Co<sub>4</sub>Cu<sub>5</sub>AgAl<sub>4</sub> (P-1) by MACE-MPA-0 (machine-learned potential) → energy of formation -0.12 eV per atom
Sb2Se2Te (R-3m), Ru substituting for Sb, 1 in 14 by PBEsol (remark: doubtful: it includes the strain energy of another functional's geometry) → substitution energy 0.80 eV
Ca<sub>4</sub>MgIn<sub>3</sub> (R-3m), tin replacing indium (Sn<sub>In</sub>) (14-fold site), sublattice concentration 1/12 by r²SCAN → density of states within about 0.4 eV of the Fermi level 0.431 states/eV per atom
Ba<sub>2</sub>SiTe<sub>4</sub> (P2<sub>1</sub>/m) by PBEsol → energy of formation -1.07 eV per atom
Mg<sub>2</sub>Y<sub>3</sub>Au<sub>3</sub>In(010) surface (Amm2), film thickness 6.5 Å by PBEsol → density of states within about 0.2 eV of the Fermi level 0.985 states/eV per atom
BaHfP<sub>2</sub>O<sub>8</sub> (C2/m) by r²SCAN → lattice constant a 8.549 Å, lattice constant b 5.313 Å, lattice constant c 7.890 Å
TaIrSi(001) surface (Pnma), film thickness 14.5 Å by r²SCAN → surface energy 3.10 J/m²
Eu<sub>2</sub>PBr(10-10) surface (R-3m), film thickness 7.3 Å by r²SCAN → net moment 3.50 μB per atom
La2Nb25C27 (I4/mmm), middle pair by r²SCAN+D3(BJ)-ATM+SOC → density of states within about 0.4 eV of the Fermi level 0.367 states/eV per atom
La<sub>2</sub>PSe (C2/c) by r²SCAN → density of states within about 0.4 eV of the Fermi level 0.397 states/eV per atom
MgTiPtPd (F-43m), neutral platinum vacancy (V<sub>Pt</sub>), supercell size: 32 atoms by r²SCAN → mean outward shift of the defect site's first shell of neighbours -0.039 Å, largest shift of a host atom 0.123 Å
In<sub>2</sub>AsSb (P4/nmm) by TASK (remark: doubtful) → density of states within about 0.2 eV of the Fermi level 0.280 states/eV per atom
In8TeS2Se5, neutral Se-on-S antisite (site 2 of 2) in a sheet, 32-atom cell by r²SCAN+D3(BJ)-ATM (remark: doubtful) → ionization potential 6.07 eV
SrAuAg(11-20) surface (P-6m2), film thickness 7.1 Å by r²SCAN → density of states within about 0.2 eV of the Fermi level 0.321 states/eV per atom
TaPd6Al (P4/mmm), neutral Ta-on-Al antisite, 32-atom cell by PBEsol → density of states within about 0.4 eV of the Fermi level 0.522 states/eV per atom
LaNiO3 (R-3c), (11-20) surface, 5.4 Å film by HSE06 → theoretical band gap 1.12 eV [experiment: bulk LaNiO3 (R-3c): band gap = 0 eV (a metal, no gap)]